Calculated properties

## Cs₂MgTiMo₄O₁₆ (space group #2)
r2SCAN results
net magnetization: 0.00 μB/atom

## RuPt (space group P-6m2)
PBEsol results
bulk elastic modulus: 316 GPa

## CuHg2InTe4 (space group I-42m)
HSE06 results
net magnetization: 0.00 μB/atom

## Na₂SrCaHg₂Bi₂ (space group #122)
r2SCAN+rVV10 results
ΔE_f: -0.69 eV/atom

## LiCo₃Ni₄Si₁₄ (space group #12)
r2SCAN results
net magnetization: 0.00 μB/atom

## ZnGaAl₂ (space group #123), (201) slab
r2SCAN+rVV10 results
work function φ: 4.32 eV

## Zn₆GeO₈ (space group #111)
r2SCAN results
density ρ: 5.34 g/cm3
formation energy with respect to competing phases: 41 meV atom⁻¹
cohesive energy: 4.01 eV/atom

## Na₃Se₄ (space group #6)
r2SCAN+rVV10 with the gap of HSE06, with independent particles results
Im(ñ) of the film at 193 nm: 1.08
index of refraction of the film at 193 nm: 2.24

## Y₇ZrW₄N₁₆ (space group #2), (02-1) slab
r2SCAN results
E_surf: 1.40 J/m2

## Mg₄CdSe₅ (space group #156), (11-21) slab
r2SCAN+rVV10 results
remark: may be polar
E_surf: 0.63 J/m2

## ZnMnO₂ (space group #31)
r2SCAN results
modulus of elasticity in shear: 31 GPa
modulus of elasticity in tension: 86 GPa

## Na₃NdBi (space group #129)
r2SCAN results
atomic volume: 38.4 Å³ per atom

## MnNi₄Ga₃ (space group #166)
r2SCAN results
ΔE_f: -0.37 eV/atom

## Ti₂PoO₆ (space group #60)
r2SCANh results
ΔE_f: -2.59 eV/atom

## Zr₅AlSi₂N (space group #63)
r2SCAN results
ΔE_f: -1.04 eV/atom

## Sn₇Sb₂Te₂ (space group #166), (01-15) slab
PBEsol results
work function φ: 4.30 eV

## Mg₄Nb₂O₉ (space group #165)
HSE06 results
atomic volume: 10.7 Å³ per atom
experiment: volume = 10.79 Å³/atom (diffraction)

## Ba₂LaAuO₄(O₂) (space group #7)
r2SCAN, harmonic results
r2SCAN rms vibrational amplitude of Au per Cartesian direction at 298 K: 0.084 Å

## Mg₃MnO₄ (space group #166)
r2SCAN+U results
computed bandgap energy: 3.40 eV

## LaCuGe₃ (space group #107)
r2SCAN results
r2SCAN logarithmically averaged phonon energy ħω_log: 10.9 meV
London penetration depth λ_L in the clean limit: 43 nm
coherence length ξ of the defect-free superconductor calculated with the r2SCAN functional: 422 nm
relative width of the superconducting gap distribution on the Fermi surface (r2SCAN functional): 46 %
r2SCAN-calculated λ × mean-squared phonon energy: 114 meV²

## La₃ZnZrSe₇ (space group #173)
r2SCAN results
density ρ: 5.81 g/cm3
formation energy with respect to competing phases: 55 meV atom⁻¹
cohesive energy: 4.95 eV/atom
DOS at the Fermi level: 0.28 per eV per atom

## Cu₃Mg₄Hg₄Ga₃Te₁₄ (space group #21), temperature: 300
Boltzmann equation in r2SCAN results
directionally averaged lattice thermal conductivity κ_L at 300 K from the r2SCAN phonon BTE: 1.00 W m⁻¹ K⁻¹
mean fractional phonon linewidth at T = 300 K from r²SCAN Boltzmann transport calculations: 3.36 %
fraction of the phonon thermal conductivity carried by interband tunneling at 300 K (r2SCAN BTE): 15.17 %

## BaLaTi₂O₅N (space group #1)
r2SCAN with the gap of HSE06, with independent particles results
Im(ñ) of the film at 193 nm: 1.27
index of refraction of the film at 193 nm: 2.17

## icosahedral boron arsenide (B₆As)
r2SCAN results
density ρ: 3.59 g/cm3
formation energy with respect to competing phases: -180 meV atom⁻¹
cohesive energy: 5.90 eV/atom
experiment: density = 3.58 g/cm³ (rhombohedral)

## Tm₂TeS₂ (space group #71), temperature: 300
Boltzmann equation in r2SCAN+rVV10 results
directionally averaged lattice thermal conductivity κ_L at 300 K from the r2SCAN phonon BTE: 4.37 W m⁻¹ K⁻¹
minimum over directions of the lattice thermal conductivity κ_l at 300 K from r2SCAN Boltzmann transport: 2.59 W m⁻¹ K⁻¹
max/min LTC anisotropy at 300 K (DFT-r2SCAN + BTE): 2.18
mean phonon Γ/ω (r2SCAN+vdW, 300 K): 4.5 %
fraction of the phonon thermal conductivity carried by interband tunneling at 300 K (r2SCAN BTE): 1.86 %

## Hf₂CH₂ (space group #164)
r2SCAN results
electrical resistivity at 300 K: 7.3 μΩ-cm

## Ca₄YScN₄ (space group #10)
phonons alone in r2SCAN, at 300 K results
r2SCAN electron mean free path at 300 K, including any spin-orbit correction: 52.3 nm
intrinsic (phonon-limited) resistivity ρ_e-ph at T = 300 K (r²SCAN plus SOC correction, if any): 8.75 μΩ-cm

## RbSbTe₄ (space group #2), temperature: 300
Boltzmann equation in r2SCAN+rVV10 results
direction-averaged lattice thermal conductivity κ_L at 300 K from dispersion-corrected r2SCAN: 0.47 W m⁻¹ K⁻¹
minimum over directions of the lattice thermal conductivity κ_l at 300 K from r2SCAN Boltzmann transport: 0.29 W m⁻¹ K⁻¹
max/min LTC anisotropy at 300 K (DFT-r2SCAN + BTE): 2.13
mean fractional phonon linewidth at T = 300 K from r²SCAN Boltzmann transport calculations: 4.46 %
fraction of the phonon thermal conductivity carried by interband tunneling at 300 K (r2SCAN BTE): 23.87 %

## Mg2GeO4 (space group Fd-3m), temperature: 300
Boltzmann equation in r2SCAN results
Tr(κ_L)/3 (r2SCAN, T = 300 K): 34.5 W m⁻¹ K⁻¹
minimum over directions of the lattice thermal conductivity κ_l at 300 K from r2SCAN Boltzmann transport: 34.52 W m⁻¹ K⁻¹
max/min LTC anisotropy at 300 K (DFT-r2SCAN + BTE): 1.00
mean fractional phonon linewidth at T = 300 K from r²SCAN Boltzmann transport calculations: 0.76 %
fraction of the phonon thermal conductivity carried by interband tunneling at 300 K (r2SCAN BTE): 1.97 %

## Mg5In2Ga (space group I4/mcm)
r2SCAN, for the best-conducting or the mean polarisation results
lowest plasmon resonance energy (max-conductivity or avg. polarization): 12.10 eV

## FeCoPt (space group #107)
r2SCAN results
ΔE_f: -0.20 eV/atom

## SiTe (silicon monotelluride) (space group #36)
r2SCAN+rVV10 results
phononic thermal conductivity κ_ph parallel to the crystallographic a axis at 300 K from the BTE at the r2SCAN level: 13.27 W m⁻¹ K⁻¹
lattice contribution to the thermal conductivity along b at 300 K (Boltzmann transport, r2SCAN meta-GGA): 1.58 W m⁻¹ K⁻¹
c-axis lattice thermal conductivity at 300 K from the Boltzmann transport equation with r2SCAN: 13.89 W m⁻¹ K⁻¹
κ-weighted median phonon MFP (r2SCAN, BTE, 300 K): 27.9 nm
average lattice thermal conductivity κ_L at 300 K without isotope scattering (Boltzmann transport equation, r2SCAN): 10.09 W m⁻¹ K⁻¹
4ph scattering rate Γ_4ph normalised by the total rate for heat-carrying modes at 300 K (BTE with r2SCAN force constants): 9.6 %